Computed values

[PBEsol] SnS2 [Fd-3m], ε = +2% along [110], all other strain components zero (remark: doubtful): static εr = 13.8; vs measured: unstrained SnS2 (P-3m1): static permittivity = 17.8 (in the basal plane)
[LDA (VWN)] PbTi2SnSe6 [P4/mmm] (remark: doubtful): N(E) within ~0.2 eV of EF = 0.496 states/eV per atom
[PBE] TaBiV2O10 [Pm], at 4 GPa: computed energy band gap = 0.20 eV
[MS2] WSe2, 2D form: computed minimum vertical band gap = 1.676 eV
[PW91] ordered Mo0.25W0.75S0.5Se1.5, 2D form, +1% equibiaxial in-plane strain: computed minimum vertical band gap = 1.528 eV
[PBE] InTe, 2D form: ionization potential (IP) = 5.01 eV
[MACE-MPA-0 (machine-learned potential)] Sc2SrSnO6 [R3]: VRH shear modulus G = 61.99 GPa, modulus of elasticity (Hill average) = 161.0 GPa, C11 = 245.9 GPa, C12 = 110.7 GPa, C13 = 79.34 GPa, C33 = 188.7 GPa
[BLYP+U] Y2HfSiO7 [Cm]: average electron effective mass = 0.50 m₀